First-principles data

Task: estimate the hybrid DFT (HSE06) result for CoGa2Se4 (I-42m) (+1.5% biaxial strain in the (001) plane).
Answer: volume 24.6 Å³ per atom

Q: What does rev-vdW-DF2 give for SnZnS<sub>2</sub> (#160) (biaxial ε<sub>∥</sub> = -0.75%, (0001) plane)?
A: The volume is 24.4 Å³ per atom.

Task: estimate the hybrid DFT (HSE06) result for V<sub>4</sub>MoC<sub>4</sub> (#87).
Answer: volume 9.8 Å³ per atom

Task: estimate the PET-MAD-S 1.6 (machine-learned potential) result for 4H-Ge (#194).
Answer: volume 23.0 Å³ per atom
As measured, Ge (Fd-3m) has a volume of 22.64 Å³/atom (298 K, diffraction).

Task: estimate the hybrid DFT (HSE06) result for Ba2SrCaS4 (P2/m) (+0.75% uniaxial strain along [100]).
Answer: volume 29.1 Å³ per atom

Q: What does DFT-PBEsol give for Ba2YZrO6 (C2/m)?
A: The volume is 15.5 Å³ per atom.

Q: What does WC give for IrPt<sub>2</sub>Al<sub>2</sub> (#164) (P = 5 GPa)?
A: The volume is 14.8 Å³ per atom.

Q: What does PET-MAD-S 1.6+D3(BJ) (machine-learned potential) give for γ-TaNO (uniaxially strained by -4.5% along [001])?
A: The volume is 13.1 Å³ per atom.
Experiment gives unstrained TaNO (C2/m) a volume of 13.51 Å³/atom (diffraction).

Q: What does PET-OMAD-S (machine-learned potential) give for TiTaCu<sub>2</sub> (#47)?
A: The volume is 14.1 Å³ per atom.

Task: estimate the hybrid DFT (HSE06) result for WTi2C2Si (P63/mmc).
Answer: volume 11.8 Å³ per atom

Task: estimate the hybrid DFT (HSE06) result for MnCo<sub>4</sub>Ga<sub>3</sub> (#166) (remark: doubtful).
Answer: volume 13.3 Å³ per atom

Q: What does vdW-DF2 give for TiFeCoGa (#216)?
A: The volume is 13.0 Å³ per atom.

Task: estimate the rigid-ion Morse (force field) result for rutile SnO<sub>2</sub> (#136) (uniaxially strained by +3.6% along [001]).
Answer: volume 12.2 Å³ per atom
When unstrained SnO2 (P42/mnm) is measured, the volume is 11.92 Å³/atom (diffraction).

Task: estimate the DFT-PBEsol result for β-TeO<sub>3</sub> (biaxial ε<sub>∥</sub> = -0.8%, (10-10) plane).
Answer: volume 11.5 Å³ per atom
In experiments on unstrained TeO3 (R-3c), the volume is 11.35 Å³/atom (diffraction).

Q: What does r2SCAN-L give for TaAuAg (#129)?
A: The volume is 17.8 Å³ per atom.

Task: estimate the DFT (r2SCAN) result for Sr3Ca2ZnN3Cl3 (Cm).
Answer: volume 20.2 Å³ per atom

Task: estimate the optB86b-vdW result for H<sub>2</sub>Pb<sub>2</sub>SOI<sub>2</sub> (#8).
Answer: volume 24.5 Å³ per atom

Task: estimate the rev-vdW-DF2 result for CsCdTlCl<sub>6</sub> (#149) (biaxial ε<sub>∥</sub> = -1.5%, (0001) plane).
Answer: volume 34.7 Å³ per atom

Q: What does DFT (r2SCAN) give for ZnIn<sub>4</sub>As<sub>4</sub>S (#160)?
A: The volume is 26.9 Å³ per atom.

Q: What does rVV10 give for In<sub>2</sub>SnF<sub>4</sub> (#139)?
A: The volume is 19.3 Å³ per atom.

Task: estimate the DFT-PBEsol result for Ru<sub>5</sub>Pt (#187).
Answer: volume 13.6 Å³ per atom

Task: estimate the DFT (LDA) result for LiNbOsSi (#216).
Answer: volume 13.3 Å³ per atom

Task: estimate the WC result for CaAuZn<sub>2</sub> (#160).
Answer: volume 20.7 Å³ per atom

Task: estimate the DFT (r2SCAN) result for TiO<sub>2</sub> (#33) (uniaxially strained by -1% along [010]).
Answer: volume 24.2 Å³ per atom
In experiments on unstrained TiO2 (P42/mnm), the volume is 10.38 Å³/atom (diffraction).

Q: What does DFT (r2SCAN) give for Co2NiGe2 (R3m) (at 12 GPa)?
A: The volume is 11.1 Å³ per atom.

Task: estimate the hybrid DFT (HSE06) result for Rh<sub>4</sub>Ni (#87).
Answer: volume 12.9 Å³ per atom

Q: What does sX-LDA give for Mo6AlGe (Pm-3)?
A: The volume is 14.7 Å³ per atom.

Task: estimate the DFT (r2SCAN) result for CoRhIn<sub>2</sub>O<sub>8</sub> (#2).
Answer: volume 11.1 Å³ per atom

Task: estimate the DFT (r2SCAN) result for Ru<sub>3</sub>Zn (#187) (biaxial ε<sub>∥</sub> = -1%, (10-10) plane).
Answer: volume 13.4 Å³ per atom

Q: What does DFT (r2SCAN) give for BaSr<sub>3</sub>Mg<sub>2</sub>P<sub>4</sub> (#8)?
A: The volume is 27.9 Å³ per atom.

Task: estimate the MACE-MPA-0 (machine-learned potential) result for Ca2CdO3 (Immm).
Answer: volume 13.9 Å³ per atom

Q: What does PET-OMat-S (machine-learned potential) give for Ti<sub>4</sub>MoWAl<sub>6</sub> (#12)?
A: The volume is 15.8 Å³ per atom.